{"formula": "scandium disilicide", "sg": "Cmcm, no. 63", "xc": "HSE", "calculated bandgap [eV]": 0.00}
{"formula": "PdCuSb2", "sg": "P-3m1, no. 164", "case": "on the lattice of PdAuSb2", "xc": "HISS", "calculated bandgap [eV]": 0.00}
{"formula": "Ti4PtAg", "sg": "Cmmm, no. 65", "xc": "HISS+SOC", "calculated bandgap [eV]": 0.00}
{"formula": "KNa2H3", "sg": "Immm, no. 71", "xc": "HSE", "calculated bandgap [eV]": 4.04}
{"formula": "rhombohedral yttrium oxyfluoride", "sg": "R-3m, no. 166", "xc": "GGA-PBEsol", "calculated bandgap [eV]": 4.96, "experiment": "band gap = 7.2 eV (powder)"}
{"formula": "GeSi2", "sg": "P3m1, no. 156", "case": "+2.4% uniaxial strain along [0001]", "xc": "HSE", "calculated bandgap [eV]": 1.05}
{"formula": "Zn3SnTe4", "sg": "I-42m, no. 121", "xc": "PBEsol0", "calculated bandgap [eV]": 1.29}
{"formula": "SiGe3", "sg": "R3m", "xc": "optB86b-vdW", "calculated bandgap [eV]": 0.27}
{"formula": "LiSeSbS", "sg": "Pm", "xc": "WC", "calculated bandgap [eV]": 0.00}
{"formula": "Ba2MgCdZn2Se6", "sg": "C2/m", "case": "-0.8% biaxial strain in the (010) plane", "xc": "DD-RSH-CAM", "calculated bandgap [eV]": 3.21}
{"formula": "MgHg3RhNi", "sg": "C2/m, no. 12", "xc": "HSE", "calculated bandgap [eV]": 0.00}
{"formula": "CrRu2Pb", "sg": "R-3m, no. 166", "xc": "LDA", "calculated bandgap [eV]": 0.00}